{"compound": "GaZr", "space_group": "I4_1/amd", "measured": "volume 19.20 Å³/atom (diffraction)", "method": "PBE", "cell volume per atom [A^3/atom]": 19.4}
{"compound": "AlLi2", "space_group": "F-43m", "method": "r2SCAN", "cell volume per atom [A^3/atom]": 18.1}